| compound | space group | system | measured | theory | result |
|---|---|---|---|---|---|
| ordered GaP0.8Sb0.2 | R3m, rhombohedral | under 4.5 GPa | - | HISS+SOC | calculated direct band gap 0.781 eV |
| palmierite-type barium orthovanadate | - | (0001) biaxial strain, ε = -1.5% | unstrained Ba3V2O8 (rhombohedral, R-3m): optical gap = 4.0 eV (fundamental absorption boundary, optical absorption) | TM | calculated direct band gap 4.011 eV |
| silver thioaluminate (AgAlS2) | P3m1, trigonal | (11-20) biaxial strain, ε = +1.5% | unstrained AgAlS2 (I-42d): band gap = 3.13 eV (single crystal, room-temperature gap) | HSE06 | calculated direct band gap 2.934 eV |
| ordered In0.75Al0.25P0.75As0.25 | Amm2, orthorhombic | - | - | HSE06 | calculated direct band gap 1.581 eV |
| TlMgYCl6 | P312, trigonal | - | - | HSE06 | calculated direct band gap 5.812 eV; hole eff. mass (directional harmonic avg.) 0.790 m0; VRH shear modulus G 7.06 GPa; Hill-averaged Young's modulus 18.59 GPa; C11 37.21 GPa; C12 18.18 GPa |
| KSrCO3F | P-6m2, hexagonal | - | optical gap = 6.36 eV (single crystal, UV transmission cut-off wavelength) | r²SCAN | calculated direct band gap 4.715 eV |
| Ca3SeC3 | P-6m2, hexagonal | - | - | B3LYP | calculated direct band gap 3.241 eV; VRH shear modulus G 29.10 GPa; Hill-averaged Young's modulus 75.07 GPa; C11 105.2 GPa; C12 62.80 GPa; C13 16.72 GPa |
| GaAl2P2As | I-4m2 | +4.5% uniaxial strain along [110], other dimensions held | - | M08-HX | calculated direct band gap 4.441 eV |
| ordered Cd0.25Zn0.75S | Amm2, orthorhombic | (001) biaxial strain, ε = +0.8% | Cd0.25Zn0.75S (alloy, P63mc): band gap = 3.2 eV (film, optical absorption) | PBEsol | calculated direct band gap 1.604 eV |
| stannite Cu2CdSiTe4 | I-42m, tetragonal | - | - | HSE06 | calculated direct band gap 1.282 eV |
| Rb2MgCdF6 | Fm-3m | - | - | DSH | calculated direct band gap 10.83 eV |
| ordered Hf0.75Ti0.25RhSb | P-43m, cubic | - | - | DD-r2SCANH | calculated direct band gap 1.546 eV |
| SrSnO2 | Pmmn, orthorhombic | - | - | WC | calculated direct band gap 1.216 eV |
| chalcopyrite CdGeP2 | I-42d | - | band gap = 1.72 eV (chalcopyrite, 298 K, direct) | HSE06 | calculated direct band gap 1.703 eV |
| LN-type zinc tin trioxide | - | uniaxial strain ∥ [0001]: +2.25%, transverse dimensions constant | unstrained ZnSnO3 (R3c): band gap = 3.4 eV | DD-r2SCANH | calculated direct band gap 3.881 eV |
| HgHCl | P1, triclinic | - | - | r2SCAN50 | calculated direct band gap 5.556 eV |
| tungstia (WO3) | P-42_1m, tetragonal | (100) biaxial strain, ε = -0.75% | unstrained WO3 (P21/c): smallest direct gap = 3.5 eV (direct optical gap, photoelectrochemical) | HSE06 | calculated direct band gap 2.739 eV; ΔE vs. the undeformed cell -0.163 meV atom⁻¹; average in-plane stress (tensile positive) 0.039 GPa |
| SrMgO2 | R-3m | - | - | PBEsol | calculated direct band gap 3.601 eV |
| Sr2CdO2Br2 | C2/m | - | - | RS-DDH | calculated direct band gap 5.630 eV |
| ZnSc2SeS3 | Cm, monoclinic | - | - | HSE06 | calculated direct band gap 3.225 eV |
| ScY2AlO6 | C2/m, monoclinic | lattice parameters set to ScIn2AlO6 values | - | PBEsol | calculated direct band gap 4.162 eV |
| AsTaO4 | I4_1/a, tetragonal | - | - | GW (G0W0 from HSE06) | calculated direct band gap 3.589 eV |
| CsK4CuO2Se | P4/mmm | -0.75% uniaxial strain along [001] | - | HISS | calculated direct band gap 3.147 eV |
| Lu3AlC2F4 | Cm, monoclinic | - | - | r²SCAN | calculated direct band gap 1.757 eV |
| B3PAsSb | Imm2, orthorhombic | under 9 GPa | - | vdW-DF | calculated direct band gap 0.756 eV |
| Sr3PtO4 | I4/mmm, tetragonal | lattice parameters set to Ba3PtO4 values | - | SCAN | calculated direct band gap 2.549 eV |
| ordered BeS0.2Se0.8 | R3m, rhombohedral | - | - | DD-RSH-CAM | calculated direct band gap 5.249 eV |
| ordered Ga0.25Al0.75P0.75Sb0.25 | Cm, monoclinic | under 2 GPa | - | MN12-SX | calculated direct band gap 1.077 eV |
| RbYS2 | R-3m | - | - | LDA | calculated direct band gap 2.745 eV |
| InAl2PSb2 | P3m1, trigonal | - | - | HSE06 | calculated direct band gap 0.324 eV |
| Ba2BiNbO6 | R-3 | - | Ba2BiNbO6 (double perovskite, R-3): smallest direct gap = 3.24 eV (film, UV-vis transmission and reflection) | MN12-SX | calculated direct band gap 3.456 eV |
| ordered AlP0.5Sb0.5 | R3m, rhombohedral | under 2 GPa | - | HSE06 | calculated direct band gap 1.264 eV |